Relaxed structures from a DFT study of Nb on B's site in BAs (F-43m)

They can include metastable forms and reference structures, such as a clean host or a free molecule. Learned potentials proposed many of the starting structures, and made any amorphous part.

A periodic cell (As27B26Nb, charge -1, net moment 1 μB), relaxed in HSE06 with forces of up to 0.17 eV/Å left:
54
Lattice="-7.1767 0 7.1767 0 7.1767 7.1767 -7.1767 7.1767 0" pbc="T T T"
B -2.405 4.771 2.401
B -4.787 7.18 2.425
B -7.175 9.564 2.424
As -3.604 3.571 3.587
As -5.995 5.97 3.584
As -8.383 8.358 3.584
B -4.784 4.798 4.777
B -7.188 7.166 4.797
B -2.435 7.158 4.804
B -9.551 9.569 4.777
B -4.798 9.558 4.805
B -7.195 11.925 4.808
Nb -6.021 1.152 6.014
As -5.95 3.718 6.018
As -8.386 5.97 5.993
As -3.602 5.957 5.987
As -10.625 8.408 6.028
As -5.995 8.36 5.99
As -8.397 10.755 5.988
B -7.204 4.79 7.212
B -9.56 7.152 7.217
B -4.8 7.161 7.191
B -7.193 9.556 7.192
B -2.428 9.555 7.185
B -11.871 9.65 7.221
B -4.797 11.927 7.184
B -9.575 11.958 7.205
As -8.343 13.186 8.322
As -8.384 3.555 8.375
As -10.796 5.971 8.376
As -5.999 5.964 8.387
As -8.391 8.359 8.389
As -3.596 8.357 8.382
As -10.743 10.791 8.438
As -5.995 10.758 8.382
As -13.188 8.34 8.463
B -4.789 9.563 9.547
B -7.227 7.132 9.553
B -9.574 9.55 9.612
B -11.985 11.96 9.612
B -7.206 11.96 9.571
B -9.57 14.327 9.572
As -6.022 8.35 10.592
As -8.396 5.96 10.794
As -10.776 8.353 10.791
As -13.18 10.756 10.792
As -8.38 10.772 10.774
As -10.767 13.155 10.777
B -4.822 7.139 11.907
B -7.238 9.529 11.898
B -9.587 11.948 11.989
As -8.512 8.268 13.25
As -10.781 10.751 13.177
As -13.283 13.021 13.274

A periodic cell (As27B26Nb, charge +2), relaxed in DD-RSH-CAM:
54
Lattice="-7.1767 0 7.1767 0 7.1767 7.1767 -7.1767 7.1767 0" pbc="T T T"
B -4.821 4.823 0.006
Nb -0.521 0.534 0.599
B -4.762 2.38 2.383
B -7.121 4.694 2.443
B -2.378 4.76 2.384
B -4.691 7.115 2.448
As -3.573 3.572 3.564
As -5.967 5.965 3.581
As -8.337 8.341 3.59
B -7.129 2.422 4.711
B -2.424 7.121 4.712
B -4.822 0.014 4.821
B -2.379 2.381 4.754
B -9.56 4.782 4.781
B -4.769 4.765 4.768
B -0.007 4.825 4.822
B -7.15 7.151 4.784
B -4.781 9.563 4.783
As -10.731 8.353 5.949
As -8.349 10.733 5.948
As -5.973 3.587 5.955
As -8.361 5.97 5.964
As -3.591 5.969 5.954
As -5.969 8.361 5.965
B -4.702 2.442 7.101
B -2.439 4.704 7.101
B -7.154 4.781 7.155
B -9.548 7.166 7.167
B -4.779 7.155 7.155
B -7.165 9.549 7.167
As -8.347 3.594 8.336
As -10.734 5.959 8.347
As -3.594 8.351 8.335
As -5.96 10.736 8.347
As -5.971 5.973 8.352
As -8.358 8.359 8.353
As -10.758 10.762 8.372
As -12.8 8.531 8.531
As -8.528 12.81 8.521
B -4.786 4.79 9.565
B -7.165 7.166 9.551
B -14.324 9.578 9.574
B -9.548 9.55 9.558
B -9.574 14.334 9.569
As -8.352 5.96 10.731
As -5.961 8.356 10.731
As -10.746 8.368 10.767
As -8.365 10.748 10.764
As -13.143 10.802 10.793
As -10.798 13.149 10.792
As -8.497 8.49 12.859
As -10.794 10.797 13.139
As -13.275 13.284 13.26
B -9.584 9.583 14.32

A periodic cell (As27B26Nb, charge +1, net moment 1 μB), relaxed in DD-RSH-CAM with forces of up to 0.23 eV/Å left:
54
Lattice="-7.1767 0 7.1767 0 7.1767 7.1767 -7.1767 7.1767 0" pbc="T T T"
B -2.399 4.777 2.408
B -4.778 7.166 2.433
B -7.187 9.573 2.432
As -3.6 3.576 3.587
As -6.006 5.974 3.583
As -8.38 8.348 3.582
B -2.367 2.396 4.761
B -9.589 4.77 4.821
B -4.78 4.807 4.763
B -7.19 7.165 4.798
B -2.436 7.152 4.804
B -4.799 9.557 4.809
B -7.203 11.922 4.809
Nb -6.036 1.143 6.039
As -5.966 3.728 5.995
As -8.384 5.972 5.992
As -3.608 5.963 5.991
As -10.624 8.39 5.998
As -5.997 8.358 5.989
As -8.394 10.746 5.992
B -7.207 4.789 7.217
B -9.564 7.146 7.22
B -4.804 7.164 7.189
B -11.894 9.626 7.208
B -7.192 9.551 7.189
B -2.427 9.564 7.202
B -9.587 11.945 7.186
B -4.792 11.928 7.205
As -8.363 13.16 8.331
As -8.386 3.565 8.385
As -10.787 5.967 8.387
As -5.996 5.97 8.382
As -8.389 8.36 8.382
As -3.599 8.352 8.377
As -10.752 10.784 8.433
As -6.003 10.752 8.381
As -13.182 8.345 8.501
B -4.776 9.576 9.538
B -7.219 7.139 9.559
B -9.579 9.539 9.6
B -11.995 11.955 9.601
B -7.2 11.957 9.568
B -9.571 14.334 9.564
As -5.998 8.366 10.6
As -8.39 5.965 10.796
As -10.777 8.36 10.796
As -13.174 10.755 10.797
As -8.403 10.783 10.761
As -10.755 13.132 10.763
B -4.78 7.158 11.9
B -7.218 9.572 11.893
As -10.787 10.747 13.18
As -8.514 8.273 13.262
As -13.272 13.02 13.282

A periodic cell (As27B26Nb, charge -2), relaxed in DD-RSH-CAM with forces of up to 0.14 eV/Å left:
54
Lattice="-7.1767 0 7.1767 0 7.1767 7.1767 -7.1767 7.1767 0" pbc="T T T"
B -7.2 4.781 2.418
B -2.409 4.761 2.385
B -9.58 7.154 2.427
B -4.793 7.177 2.413
B -7.179 9.555 2.415
As -3.607 3.567 3.586
As -5.983 5.967 3.594
As -8.386 8.369 3.596
B -9.585 4.773 4.813
B -4.755 4.807 4.79
B -2.439 7.142 4.795
B -7.185 7.167 4.799
B -9.547 9.592 4.791
B -4.798 9.556 4.802
B -7.201 11.923 4.799
Nb -6.012 1.184 5.981
As -8.383 5.968 5.993
As -3.585 5.957 5.999
As -5.994 8.361 5.996
As -10.64 8.475 6.042
As -8.395 10.774 5.999
As -5.851 3.715 6.054
B -7.183 4.776 7.188
B -9.573 7.169 7.194
B -4.798 7.159 7.197
B -2.431 9.55 7.169
B -7.194 9.56 7.197
B -11.831 9.694 7.25
B -4.798 11.927 7.165
B -9.546 11.986 7.242
As -8.379 3.55 8.353
As -10.796 5.972 8.356
As -6.005 5.953 8.379
As -13.21 8.322 8.436
As -8.4 8.356 8.382
As -3.592 8.357 8.389
As -5.994 10.768 8.385
As -8.308 13.232 8.375
As -10.72 10.807 8.475
B -7.238 7.115 9.535
B -9.56 9.558 9.627
B -4.8 9.559 9.557
B -11.979 11.972 9.625
As -6.043 8.326 10.582
As -8.403 5.947 10.773
As -10.775 8.347 10.784
As -13.184 10.755 10.784
As -8.36 10.756 10.794
As -10.789 13.173 10.8
B -4.908 7.071 11.908
B -7.346 9.418 11.881
As -8.521 8.275 13.192
As -10.779 10.75 13.178
As -13.28 13.019 13.226

A periodic cell (As27B26Nb, charge +1, net moment 1 μB), relaxed in DD-RSH-CAM with forces of up to 0.31 eV/Å left:
54
Lattice="-7.1767 0 7.1767 0 7.1767 7.1767 -7.1767 7.1767 0" pbc="T T T"
Nb -0.642 0.624 0.64
B -7.115 4.675 2.45
B -4.69 7.127 2.451
As -3.564 3.567 3.56
As -5.957 5.957 3.576
As -8.339 8.341 3.598
B -4.836 0.007 4.834
B -9.562 4.786 4.782
B -4.758 4.76 4.772
B -0.008 4.834 4.829
B -7.144 7.146 4.782
B -9.556 9.555 4.765
As -5.961 3.572 5.955
As -8.359 5.97 5.965
As -3.572 5.963 5.955
As -10.742 8.356 5.959
As -5.966 8.36 5.964
As -8.352 10.741 5.958
B -4.708 2.435 7.139
B -2.427 4.712 7.138
B -4.77 7.149 7.149
B -7.146 4.776 7.15
B -9.55 7.167 7.169
B -7.162 9.548 7.168
As -8.346 3.589 8.323
As -10.742 5.962 8.347
As -5.966 5.97 8.349
As -3.576 8.343 8.319
As -5.952 10.735 8.348
As -8.359 8.361 8.356
As -10.759 10.765 8.375
As -12.84 8.486 8.517
As -8.48 12.818 8.537
B -9.553 4.757 9.549
B -7.161 7.166 9.547
B -4.744 9.549 9.546
B -4.785 4.79 9.573
B -14.316 9.583 9.586
B -9.55 9.554 9.562
B -9.578 14.307 9.588
As -8.356 5.962 10.728
As -5.952 8.358 10.724
As -10.751 8.37 10.766
As -8.362 10.75 10.765
As -13.153 10.806 10.797
As -10.808 13.157 10.806
B -9.597 7.136 11.882
B -7.124 9.596 11.87
B -11.961 9.57 11.959
As -8.499 8.519 12.829
As -10.816 10.823 13.138
As -13.307 13.307 13.282
B -9.592 9.601 14.264
B -12.022 12.024 14.349

A periodic cell (As27B26Nb, charge -4), relaxed in DD-RSH-CAM with forces of up to 0.30 eV/Å left:
54
Lattice="-7.1767 0 7.1767 0 7.1767 7.1767 -7.1767 7.1767 0" pbc="T T T"
B -2.411 4.771 2.399
B -4.799 7.182 2.428
B -7.176 9.556 2.428
As -3.611 3.568 3.594
As -5.99 5.964 3.585
As -8.392 8.367 3.586
B -9.58 4.773 4.81
B -4.778 4.801 4.798
B -7.19 7.166 4.801
B -2.432 7.164 4.807
B -9.558 9.576 4.798
B -4.8 9.557 4.809
B -7.195 11.918 4.806
Nb -6 1.173 5.965
As -5.93 3.703 6.005
As -8.39 5.967 6.006
As -3.589 5.955 5.99
As -10.661 8.428 5.999
As -5.995 8.361 6.003
As -8.401 10.764 5.988
B -7.185 4.781 7.206
B -9.579 7.177 7.2
B -4.796 7.157 7.197
B -7.199 9.56 7.197
B -2.422 9.55 7.18
B -4.802 11.931 7.179
B -9.552 11.977 7.224
B -11.904 9.644 7.302
As -8.302 13.233 8.308
As -8.38 3.553 8.377
As -10.805 5.98 8.373
As -5.998 5.957 8.392
As -8.397 8.355 8.391
As -3.587 8.361 8.387
As -10.73 10.794 8.41
As -5.994 10.77 8.388
As -13.14 8.401 8.483
B -7.216 7.138 9.554
B -9.573 9.561 9.615
B -4.798 9.555 9.556
B -11.962 11.955 9.611
B -7.22 11.967 9.582
B -9.564 14.315 9.583
As -6.019 8.333 10.625
As -8.395 5.962 10.782
As -10.776 8.345 10.783
As -8.36 10.747 10.79
As -13.186 10.758 10.78
As -10.778 13.173 10.788
B -4.904 7.005 11.896
B -7.329 9.473 11.914
As -8.503 8.298 13.192
As -10.773 10.756 13.185
As -13.229 13.021 13.179

A periodic cell (As27B26Nb, charge -3, net moment 1 μB), relaxed in DD-RSH-CAM with forces of up to 0.17 eV/Å left:
54
Lattice="-7.1767 0 7.1767 0 7.1767 7.1767 -7.1767 7.1767 0" pbc="T T T"
B -2.412 4.764 2.39
B -4.794 7.183 2.419
B -7.174 9.56 2.422
As -3.612 3.566 3.591
As -5.987 5.968 3.588
As -8.388 8.368 3.59
B -9.582 4.775 4.813
B -4.767 4.805 4.797
B -2.439 7.144 4.802
B -7.187 7.168 4.8
B -9.552 9.587 4.797
B -4.798 9.557 4.807
B -7.203 11.919 4.804
Nb -6.014 1.183 5.955
As -8.384 5.969 5.999
As -3.589 5.953 5.995
As -5.994 8.362 6
As -10.658 8.473 6.036
As -8.4 10.77 5.996
As -5.862 3.7 6.057
B -7.178 4.775 7.195
B -9.579 7.176 7.195
B -4.797 7.156 7.197
B -2.426 9.549 7.173
B -7.198 9.56 7.198
B -4.801 11.929 7.172
B -9.549 11.983 7.241
B -11.85 9.68 7.299
As -8.304 13.238 8.335
As -8.378 3.551 8.363
As -10.8 5.977 8.364
As -6.001 5.952 8.385
As -8.401 8.355 8.386
As -3.589 8.357 8.388
As -5.997 10.771 8.386
As -13.153 8.386 8.455
As -10.713 10.808 8.455
B -7.229 7.12 9.538
B -9.562 9.565 9.626
B -4.802 9.555 9.555
B -11.967 11.966 9.623
B -7.213 11.967 9.587
B -9.57 14.322 9.592
As -6.04 8.325 10.596
As -8.402 5.95 10.775
As -10.772 8.346 10.787
As -13.185 10.759 10.787
As -8.358 10.753 10.793
As -10.783 13.177 10.795
B -4.927 7.013 11.897
B -7.375 9.4 11.865
As -8.516 8.283 13.183
As -10.776 10.754 13.183
As -13.245 13.019 13.187

A periodic cell (As27B26Nb, net moment 2 μB), relaxed in DD-RSH-CAM with forces of up to 0.12 eV/Å left:
54
Lattice="-7.1767 0 7.1767 0 7.1767 7.1767 -7.1767 7.1767 0" pbc="T T T"
B -2.402 4.776 2.412
B -4.783 7.168 2.435
B -7.185 9.571 2.434
As -3.602 3.575 3.592
As -6.001 5.968 3.587
As -8.384 8.354 3.585
B -4.779 4.807 4.776
B -7.191 7.164 4.8
B -2.435 7.159 4.806
B -9.544 9.575 4.773
B -4.799 9.556 4.808
B -7.196 11.924 4.812
Nb -6.035 1.137 6.039
As -5.987 3.729 5.986
As -8.389 5.969 5.993
As -3.602 5.962 5.993
As -10.625 8.369 5.985
As -5.997 8.358 5.991
As -8.393 10.752 5.994
B -7.213 4.795 7.218
B -9.561 7.144 7.219
B -4.802 7.163 7.192
B -11.914 9.621 7.211
B -7.191 9.552 7.193
B -2.427 9.567 7.191
B -4.789 11.928 7.193
B -9.579 11.951 7.198
As -8.347 13.171 8.328
As -8.387 3.564 8.385
As -10.79 5.968 8.386
As -5.999 5.968 8.385
As -8.389 8.358 8.386
As -3.594 8.355 8.377
As -10.761 10.772 8.417
As -5.998 10.756 8.38
As -13.21 8.319 8.5
B -4.778 9.573 9.546
B -7.216 7.141 9.566
B -9.583 9.542 9.598
B -11.991 11.951 9.597
B -7.203 11.959 9.569
B -9.565 14.33 9.564
As -5.996 8.362 10.62
As -8.389 5.967 10.8
As -10.779 8.354 10.792
As -13.178 10.755 10.794
As -8.394 10.776 10.755
As -10.758 13.138 10.754
B -4.757 7.149 11.906
B -7.23 9.591 11.911
B -9.588 11.946 11.987
As -8.505 8.295 13.235
As -10.784 10.75 13.176
As -13.258 13.028 13.263

A periodic cell (As27B26Nb), relaxed in DD-RSH-CAM with forces of up to 0.26 eV/Å left:
54
Lattice="-7.1767 0 7.1767 0 7.1767 7.1767 -7.1767 7.1767 0" pbc="T T T"
B -2.404 4.771 2.412
B -4.778 7.176 2.431
B -7.18 9.57 2.431
As -3.608 3.565 3.587
As -6.003 5.976 3.577
As -8.378 8.35 3.577
B -9.586 4.773 4.816
B -4.79 4.799 4.764
B -7.188 7.166 4.796
B -2.433 7.156 4.81
B -9.552 9.559 4.764
B -4.798 9.559 4.812
B -7.2 11.926 4.815
Nb -6.014 1.157 6.006
As -5.949 3.72 6.017
As -8.384 5.973 5.993
As -3.609 5.957 5.986
As -10.632 8.408 6.026
As -5.997 8.358 5.988
As -8.4 10.744 5.986
B -7.203 4.785 7.214
B -9.568 7.152 7.218
B -4.804 7.16 7.19
B -11.87 9.648 7.215
B -7.195 9.551 7.191
B -2.422 9.556 7.196
B -9.585 11.948 7.189
B -4.797 11.933 7.198
As -8.348 13.173 8.3
As -8.385 3.56 8.383
As -10.79 5.968 8.384
As -5.999 5.966 8.384
As -8.393 8.359 8.385
As -3.598 8.356 8.376
As -10.743 10.795 8.438
As -5.997 10.754 8.379
As -13.163 8.364 8.478
B -4.789 9.561 9.536
B -7.227 7.133 9.551
B -9.575 9.546 9.608
B -11.991 11.959 9.609
B -7.201 11.962 9.561
B -9.565 14.33 9.558
As -6.016 8.354 10.584
As -8.395 5.961 10.796
As -10.771 8.361 10.8
As -13.173 10.761 10.802
As -8.392 10.784 10.767
As -10.756 13.141 10.768
B -4.817 7.157 11.893
B -7.227 9.528 11.887
As -10.781 10.752 13.179
As -8.505 8.248 13.288
As -13.307 13.027 13.317

A periodic cell (As27B26Nb, charge -2, net moment 2 μB), relaxed in DD-RSH-CAM with forces of up to 0.18 eV/Å left:
54
Lattice="-7.1767 0 7.1767 0 7.1767 7.1767 -7.1767 7.1767 0" pbc="T T T"
B -4.764 2.416 2.404
B -7.176 4.788 2.432
B -9.562 7.174 2.427
As -3.559 3.616 3.595
As -5.97 5.999 3.583
As -8.355 8.385 3.583
B -7.161 2.43 4.807
B -9.557 4.798 4.809
B -4.799 4.788 4.785
B -11.911 7.205 4.8
B -7.165 7.19 4.802
B -9.563 9.558 4.788
B -4.775 9.585 4.816
As -5.957 3.595 5.991
As -8.359 5.997 5.996
As -3.701 5.953 6.017
Nb -1.148 6.002 5.993
As -10.754 8.404 5.991
As -5.969 8.387 6.003
As -8.429 10.64 6.051
B -9.554 2.423 7.181
B -11.93 4.805 7.181
B -7.158 4.799 7.194
B -9.554 7.199 7.195
B -4.783 7.195 7.216
B -11.97 9.562 7.218
B -7.157 9.568 7.22
B -9.648 11.875 7.283
As -13.215 8.316 8.303
As -8.354 3.589 8.381
As -10.764 6.001 8.382
As -5.96 5.998 8.391
As -8.355 8.395 8.392
As -3.555 8.384 8.38
As -10.81 10.736 8.424
As -5.968 10.802 8.378
As -8.386 13.134 8.474
B -9.556 4.798 9.543
B -11.969 7.215 9.571
B -7.13 7.228 9.552
B -14.316 9.564 9.572
B -9.561 9.576 9.61
B -11.963 11.971 9.616
As -8.339 6.026 10.604
As -10.77 8.374 10.776
As -5.953 8.401 10.787
As -13.165 10.767 10.781
As -8.351 10.773 10.791
As -10.756 13.181 10.787
B -7.037 4.892 11.881
B -9.521 7.27 11.896
As -8.299 8.49 13.211
As -10.754 10.779 13.182
As -13.015 13.251 13.202

A periodic cell (As27B26Nb, charge -2), relaxed in DD-RSH-CAM with forces of up to 0.29 eV/Å left:
54
Lattice="-7.1767 0 7.1767 0 7.1767 7.1767 -7.1767 7.1767 0" pbc="T T T"
B -4.769 2.417 2.384
B -7.176 4.804 2.413
B -9.556 7.177 2.411
As -3.571 3.61 3.586
As -5.969 5.987 3.596
As -8.371 8.389 3.594
B -7.157 2.433 4.796
B -2.418 2.376 4.79
B -9.556 4.8 4.801
B -4.805 4.766 4.789
B -11.913 7.212 4.792
B -7.17 7.189 4.8
B -4.77 9.582 4.815
As -5.962 3.585 5.994
As -3.716 5.883 6.044
As -8.361 5.994 5.996
Nb -1.17 5.986 5.98
As -10.767 8.399 5.993
As -5.972 8.387 5.994
As -8.499 10.642 6.057
B -9.556 2.43 7.169
B -11.923 4.805 7.172
B -7.161 4.796 7.196
B -9.557 7.197 7.196
B -4.784 7.187 7.199
B -11.987 9.546 7.232
B -7.171 9.578 7.194
B -9.705 11.835 7.245
As -8.36 3.59 8.388
As -10.761 5.999 8.39
As -5.958 5.998 8.386
As -13.222 8.304 8.372
As -8.353 8.4 8.383
As -3.556 8.382 8.359
As -5.976 10.807 8.356
As -8.32 13.21 8.432
As -10.816 10.723 8.472
B -7.121 7.238 9.538
B -9.553 4.799 9.56
B -11.951 7.203 9.603
B -14.33 9.575 9.596
B -9.555 9.564 9.624
B -11.97 11.974 9.626
As -8.31 6.027 10.59
As -10.744 8.363 10.8
As -5.952 8.408 10.772
As -13.166 10.775 10.793
As -8.348 10.779 10.781
As -10.753 13.186 10.781
B -7.007 4.933 11.881
B -9.456 7.285 11.914
As -8.249 8.515 13.233
As -10.75 10.782 13.178
As -13.006 13.255 13.191

A periodic cell (As27B26Nb, charge -1, net moment 3 μB), relaxed in DD-RSH-CAM with forces of up to 0.15 eV/Å left:
54
Lattice="-7.1767 0 7.1767 0 7.1767 7.1767 -7.1767 7.1767 0" pbc="T T T"
B -2.406 4.771 2.411
B -4.785 7.166 2.441
B -7.187 9.568 2.44
As -3.61 3.569 3.597
As -6.005 5.968 3.585
As -8.388 8.351 3.584
B -4.788 4.802 4.782
B -7.191 7.164 4.803
B -2.438 7.157 4.804
B -9.554 9.568 4.781
B -4.799 9.556 4.809
B -7.196 11.917 4.804
Nb -6.031 1.148 6.041
As -5.997 3.71 5.982
As -8.389 5.967 5.996
As -3.601 5.959 5.994
As -10.648 8.36 5.983
As -5.998 8.358 5.995
As -8.396 10.756 5.994
B -7.209 4.79 7.218
B -9.566 7.147 7.218
B -4.801 7.162 7.194
B -7.194 9.556 7.194
B -2.431 9.563 7.193
B -4.789 11.922 7.192
B -9.569 11.964 7.211
B -11.911 9.618 7.271
As -8.327 13.212 8.299
As -8.387 3.558 8.387
As -10.795 5.967 8.387
As -5.998 5.966 8.388
As -8.39 8.358 8.387
As -3.594 8.353 8.384
As -10.741 10.79 8.402
As -6.004 10.763 8.383
As -13.15 8.38 8.514
B -7.215 7.142 9.57
B -9.585 9.55 9.595
B -4.79 9.566 9.553
B -11.982 11.948 9.595
B -7.219 11.974 9.561
B -9.562 14.316 9.564
As -6.002 8.356 10.647
As -8.392 10.779 10.748
As -10.753 13.142 10.749
As -8.392 5.962 10.795
As -10.777 8.351 10.789
As -13.181 10.754 10.788
B -7.281 9.592 11.917
B -11.942 14.253 11.918
B -9.587 11.945 11.985
As -8.51 8.324 13.197
As -10.78 10.75 13.18
As -13.199 13.019 13.191

A periodic cell (As27B26Nb, charge -1, net moment 1 μB), relaxed in DD-RSH-CAM with forces of up to 0.21 eV/Å left:
54
Lattice="-7.1767 0 7.1767 0 7.1767 7.1767 -7.1767 7.1767 0" pbc="T T T"
B -2.405 4.772 2.403
B -4.787 7.18 2.425
B -7.175 9.564 2.425
As -3.604 3.571 3.587
As -5.995 5.97 3.583
As -8.383 8.359 3.583
B -4.785 4.799 4.776
B -7.188 7.166 4.797
B -2.434 7.159 4.805
B -9.551 9.568 4.775
B -4.797 9.558 4.806
B -7.194 11.927 4.81
Nb -6.019 1.156 6.011
As -5.953 3.72 6.015
As -8.386 5.97 5.994
As -3.603 5.957 5.986
As -10.625 8.404 6.022
As -5.995 8.36 5.99
As -8.397 10.754 5.986
B -7.205 4.79 7.213
B -9.561 7.152 7.218
B -4.8 7.161 7.191
B -11.876 9.647 7.219
B -7.193 9.556 7.192
B -2.427 9.555 7.187
B -4.796 11.929 7.185
B -9.576 11.956 7.201
As -8.342 13.185 8.316
As -8.384 3.556 8.377
As -10.795 5.971 8.377
As -5.999 5.965 8.387
As -8.391 8.359 8.388
As -3.597 8.358 8.382
As -10.746 10.788 8.435
As -5.994 10.758 8.382
As -13.194 8.335 8.463
B -4.789 9.563 9.547
B -7.226 7.133 9.555
B -9.575 9.549 9.611
B -11.985 11.959 9.611
B -7.204 11.96 9.57
B -9.569 14.328 9.57
As -6.019 8.35 10.594
As -8.395 5.96 10.794
As -10.776 8.353 10.791
As -13.18 10.757 10.793
As -8.38 10.771 10.773
As -10.767 13.154 10.776
B -4.816 7.142 11.907
B -7.235 9.533 11.901
B -9.586 11.948 11.989
As -10.78 10.751 13.177
As -8.51 8.259 13.261
As -13.291 13.025 13.285

A periodic cell (As27B26Nb, charge +1, atomic moments summing to 0.7 μB), relaxed in r2SCAN with forces of up to 0.15 eV/Å left:
54
Lattice="-7.1767 0 7.1767 0 7.1767 7.1767 -7.1767 7.1767 0" pbc="T T T"
Nb -0.633 0.616 0.634
B -7.117 4.678 2.444
B -4.693 7.129 2.448
As -3.566 3.57 3.562
As -5.96 5.959 3.579
As -8.34 8.341 3.596
B -4.833 0.004 4.831
B -9.563 4.786 4.781
B -4.761 4.763 4.773
B -0.004 4.831 4.828
B -7.146 7.149 4.783
B -9.556 9.556 4.764
As -5.965 3.575 5.957
As -8.361 5.971 5.968
As -3.575 5.966 5.958
As -10.744 8.358 5.96
As -5.968 8.361 5.967
As -8.354 10.743 5.96
B -4.711 2.435 7.138
B -2.428 4.713 7.138
B -7.147 4.779 7.151
B -4.774 7.15 7.151
B -9.552 7.169 7.169
B -7.164 9.55 7.17
As -8.346 3.592 8.322
As -3.578 8.344 8.318
As -5.95 10.737 8.348
As -10.744 5.963 8.351
As -5.967 5.97 8.354
As -8.361 8.362 8.36
As -10.759 10.764 8.371
As -12.846 8.482 8.511
As -8.477 12.825 8.527
B -9.552 4.758 9.549
B -7.162 7.166 9.55
B -4.743 9.549 9.546
B -4.784 4.788 9.571
B -14.315 9.583 9.583
B -9.552 9.555 9.564
B -9.578 14.305 9.583
As -8.356 5.961 10.733
As -5.949 8.357 10.725
As -10.754 8.367 10.767
As -13.153 10.805 10.796
As -8.358 10.751 10.766
As -10.805 13.157 10.804
B -9.597 7.137 11.883
B -7.125 9.592 11.87
B -11.962 9.57 11.959
As -8.493 8.511 12.836
As -10.811 10.819 13.141
As -13.3 13.302 13.28
B -9.587 9.596 14.263
B -12.017 12.021 14.345

A periodic cell (As27B26Nb, charge -2), relaxed in r2SCAN with forces of up to 0.28 eV/Å left:
54
Lattice="-7.1767 0 7.1767 0 7.1767 7.1767 -7.1767 7.1767 0" pbc="T T T"
B -2.413 4.758 2.383
B -9.579 7.154 2.426
B -4.79 7.176 2.415
B -7.178 9.559 2.416
As -3.608 3.567 3.589
As -5.985 5.966 3.596
As -8.387 8.369 3.598
B -9.582 4.775 4.811
B -4.756 4.806 4.798
B -2.44 7.138 4.798
B -7.185 7.168 4.798
B -9.547 9.596 4.798
B -4.796 9.559 4.8
B -7.207 11.919 4.8
Nb -6.009 1.181 5.975
As -8.382 5.971 5.992
As -3.584 5.958 5.998
As -5.992 8.363 5.994
As -8.395 10.775 6
As -5.835 3.708 6.071
As -10.643 8.505 6.066
B -7.178 4.774 7.187
B -9.576 7.175 7.191
B -4.797 7.161 7.195
B -2.427 9.549 7.163
B -7.194 9.561 7.194
B -4.801 11.93 7.161
B -9.544 11.99 7.246
B -11.824 9.7 7.283
As -8.38 3.552 8.353
As -10.795 5.972 8.357
As -6.003 5.955 8.379
As -13.184 8.345 8.444
As -8.399 8.356 8.38
As -3.59 8.358 8.388
As -5.995 10.77 8.385
As -8.312 13.231 8.381
As -10.714 10.817 8.484
B -7.242 7.111 9.529
B -9.557 9.564 9.625
B -4.805 9.554 9.559
B -11.972 11.976 9.626
B -7.204 11.959 9.594
As -6.055 8.317 10.58
As -8.409 5.942 10.768
As -10.77 8.347 10.785
As -13.184 10.76 10.785
As -8.357 10.754 10.797
As -10.787 13.177 10.803
B -4.956 7.015 11.883
B -7.375 9.385 11.862
As -8.518 8.275 13.18
As -10.777 10.754 13.179
As -13.26 13.019 13.191

A periodic cell (As27B26Nb), relaxed in HSE06 with forces of up to 0.14 eV/Å left:
54
Lattice="-7.1767 0 7.1767 0 7.1767 7.1767 -7.1767 7.1767 0" pbc="T T T"
Nb -1.152 1.16 1.125
As -3.587 3.57 3.55
As -5.975 5.969 3.561
As -8.33 8.409 3.695
B -2.409 2.399 4.798
B -9.534 4.749 4.789
B -4.78 4.767 4.77
B -7.149 7.154 4.787
As -5.97 3.558 5.957
As -8.358 5.968 5.97
As -3.575 5.959 5.95
As -10.765 8.353 5.966
As -5.973 8.361 5.958
As -8.355 10.764 5.956
B -4.826 7.116 7.123
B -2.444 9.465 7.067
B -7.136 4.786 7.151
B -9.557 7.168 7.167
B -11.923 9.576 7.173
B -7.172 9.557 7.162
B -9.571 11.928 7.16
As -10.774 5.976 8.336
As -3.784 8.303 8.34
As -5.978 10.77 8.338
As -8.339 13.041 8.331
As -8.275 3.731 8.428
As -5.966 5.951 8.358
As -13.044 8.382 8.387
As -8.356 8.355 8.354
As -10.738 10.751 8.36
B -2.51 7.13 9.55
B -9.588 4.799 9.556
B -11.929 7.174 9.585
B -7.165 7.158 9.556
B -9.546 9.551 9.563
B -4.816 9.576 9.554
B -14.281 9.691 9.64
B -7.172 11.928 9.572
B -11.925 11.951 9.557
As -8.365 5.952 10.738
As -5.958 8.352 10.743
As -10.734 8.358 10.756
As -8.347 10.734 10.757
As -13.084 10.798 10.815
As -10.755 13.124 10.794
B -9.56 7.141 11.918
B -7.154 9.54 11.927
B -11.918 9.55 11.972
B -14.325 11.965 11.956
B -11.956 14.326 11.957
As -8.247 8.224 12.993
As -10.75 10.764 13.167
As -13.218 13.216 13.167
B -11.976 11.973 14.304

A periodic cell (As27B26Nb, charge +1, atomic moments summing to 0.6 μB), relaxed in r2SCAN with forces of up to 0.21 eV/Å left:
54
Lattice="-7.1767 0 7.1767 0 7.1767 7.1767 -7.1767 7.1767 0" pbc="T T T"
Nb -1.106 1.114 1.116
B -4.809 2.412 2.4
B -2.416 4.803 2.4
B -4.746 7.161 2.416
As -3.592 3.589 3.577
As -5.972 5.969 3.573
As -8.363 8.393 3.713
B -2.414 2.409 4.804
B -4.786 4.777 4.792
B -7.153 7.153 4.792
As -5.974 3.564 5.97
As -8.364 5.972 5.968
As -3.571 5.967 5.966
As -10.76 8.349 5.965
As -5.969 8.363 5.964
As -8.348 10.757 5.961
B -4.808 7.139 7.142
B -7.149 4.797 7.151
B -9.559 7.166 7.167
B -11.922 9.569 7.164
B -7.168 9.553 7.165
B -9.568 11.919 7.159
As -10.768 5.973 8.341
As -5.97 10.762 8.34
As -8.329 13 8.337
As -8.344 3.728 8.387
As -5.968 5.966 8.359
As -13.011 8.355 8.374
As -8.358 8.355 8.355
As -3.742 8.357 8.359
As -10.739 10.74 8.358
B -11.935 11.945 9.532
B -2.472 7.147 9.58
B -7.167 7.163 9.558
B -9.547 9.546 9.561
B -14.301 9.654 9.608
B -7.16 11.917 9.585
As -8.356 5.958 10.744
As -5.958 8.353 10.744
As -10.729 8.351 10.756
As -8.35 10.728 10.755
As -13.093 10.786 10.795
As -10.765 13.111 10.782
B -9.558 7.146 11.928
B -7.15 9.546 11.928
B -14.324 11.952 11.946
B -11.926 9.535 11.955
B -9.531 11.931 11.951
B -11.954 14.326 11.95
As -8.265 8.255 12.997
As -10.765 10.774 13.141
As -13.193 13.182 13.156
B -9.598 9.566 14.284
B -11.967 11.965 14.306
